PET-OMAD-S (machine-learned potential) predicts that W3Mo [No. 10] (-0.8% (100) biaxial strain) has an atomic volume of 15.5 Å3/atom. PET-OMat-S (machine-learned potential) predicts that molybdenum phosphide [No. 187] (ε_[11-20] = +1.2%, uniaxial) has an atomic volume of 14.6 Å3/atom. As measured, unstrained MoP (P-6m2) has a volume of 14.35 Å³/atom (diffraction). HSE06@PBE gives a sheet of SbInSe2Te (+1% biaxial strain in its plane) a calculated minimum direct band gap of 0.715 eV. GW (G₀W₀@LDA) gives zinc selenide [No. 129] a calculated minimum direct band gap of 2.493 eV. In experiments on ZnSe (F-43m), the band gap is 2.7 eV (bulk).